Compound	Symmetry	System	Method	Remark	Result	experimental value
orthorhombic BaGeO3 (001)	-	film thickness 12.8 Å	r2SCAN	-	E_vac − E_CBM 1.33 eV	-
Ga6P3As2Sb	P3m1, No. 156	-	r2SCAN	-	calculated maximum gap around the Fermi energy 0.260 eV; calculated HOMO-LUMO energy gap ΔEHL 0.260 eV	-
CSi7	Amm2, No. 38	-	PBE	-	D(E) averaged from about 0.4 eV below to about 0.4 eV above EF 0.098 states/eV per atom	-
Si6Sn3GeC2	P3	neutral Si vacancy (site 2 of 2), 36-atom cell, from the pure elements	r2SCAN	-	defect formation energy 3.20 eV	-
TaMo	Cmmm, No. 65	-	PBE	doubtful: it includes the strain energy of another functional's geometry	formation energy from the elements -0.08 eV atom⁻¹	-
NbNiSi	F-43m	(110) surface, 10.0 Å film	PBEsol	-	work function φ 4.61 eV	-
Co (001)	Fm-3m, No. 225	film thickness 8.7 Å	RPBE	-	work function φ 4.44 eV	Co (fcc, Fm-3m): work function = 5 eV
La4Mn3FeSi4	I-42m	-	PET-OMat-S (machine-learned potential)	-	bulk modulus K 26 GPa	-
Mn2CrO4	C2/c	Cl substituting for O (next to 2 Cr and 2 Mn), 1 in 16	PBEsol	-	net spin magnetic moment per cell 9 μ_B; largest local magnetic moment (spin contribution) 4.183 μ_B	-
β-MoGe2	I4/mmm	(101) surface, 15.5 Å film	r2SCAN	-	D(E) averaged from about 0.2 eV below to about 0.2 eV above EF 0.449 states/eV per atom	-
rutile TiO2 (100)	P42/mnm, No. 136	film thickness 11.5 Å	HSEsol	-	VBM depth below vacuum 8.75 eV	TiO2 (P42/mnm): ionisation energy = 7.67 eV (single crystal, (110) face, UPS work function plus XPS valence-band edge)
rock-salt SrS	Fm-3m	(001) surface, 17.7 Å film	LDA	-	calculated smallest direct gap 2.184 eV	bulk SrS (NaCl structure, Fm-3m): smallest direct gap = 4.83 eV (2 K, at X)
ZnO	I4/mmm	neutral Zn vacancy, under -0.8% of biaxial strain in the (001) plane, 32-atom cell	PBEsol	-	average displacement of first-nearest-neighbor atoms away from the defect site 0.144 Å; maximum host-atom displacement 0.158 Å	-
MgAg2SiTe4	C2, No. 5	-	PBEsol	-	a-axis lattice constant 8.870 Å; b 12.30 Å; unit cell dimension c 6.273 Å; mass per unit volume 5.342 g/cm^3; average nearest-neighbor distance ⟨dNN⟩ 2.620 Å; average distance from Si to its 4 nearest neighbors 2.538 Å	-
YAgF4 (11-20)	R-3m, No. 166	film thickness 4.0 Å	LDA	-	calculated band gap Eg 2.83 eV	-
Ge4Si	P-1	neutral Ge vacancy (site 4 of 4), 30-atom cell, Ge-rich	WC	doubtful: it includes the strain energy of another functional's geometry	defect formation energy 2.55 eV	-